Calculated properties

revPBE predicts that tetragonal dimanganese boride (space group I4/mcm) has a unit-cell parameter a of 5.092 angstrom and a unit-cell edge length c of 4.189 angstrom. Experimentally, it has a = 5.15, c = 4.21 Å (CuAl2 type (C16)).
PBE0 predicts that Bi7O5F11 (space group C2) (remark: it relaxed far from the starting structure) has a unit-cell parameter a of 13.598 angstrom, a length of lattice vector b of 5.606 angstrom, a unit-cell edge length c of 9.194 angstrom and a ∠(a, c) of 96.02 °. In the lab, it shows a = 13.524, b = 5.529, c = 9.189 Å (293 K, powder X-ray diffraction, on the paper's own axes).
MS2 gives delafossite copper indium oxide a unit-cell parameter a of 3.310 angstrom and a unit-cell edge length c of 17.284 angstrom. In the lab, it shows a = 3.29, c = 17.39 Å (3-layer polytype, powder).
LDA gives zircon-type ScPO4 (space group I41/amd) a unit-cell parameter a of 6.503 angstrom and a unit-cell edge length c of 5.736 angstrom. In experiments on it, a = 6.589, c = 5.806 Å (diffraction).
PBEsol gives pyrite-type platinum diantimonide (space group Pa-3) a unit-cell parameter a of 6.463 angstrom. Experiment gives it a = 6.43 Å (300 K).
rev-vdW-DF2 gives wurtzite aluminum nitride a unit-cell parameter a of 3.121 angstrom and a unit-cell edge length c of 5.006 angstrom. Experiment gives AlN (P63mc) a = 3.112, c = 4.981 Å (wurtzite).
PBE+U predicts that lithium copper vanadate (space group Imma) has a unit-cell parameter a of 5.665 angstrom, a length of lattice vector b of 5.761 angstrom and a unit-cell edge length c of 9.228 angstrom. In experiments on LiCuVO4 (Imma), a = 5.645, b = 5.8, c = 8.747 Å (X-ray diffraction, on the paper's own axes).
vdW-DF-cx predicts that bixbyite indium oxide (space group Ia-3) has a unit-cell parameter a of 10.179 angstrom. Experiment gives In2O3 (Ia-3) a = 10.117 Å (cubic bixbyite, single crystal, flux-grown).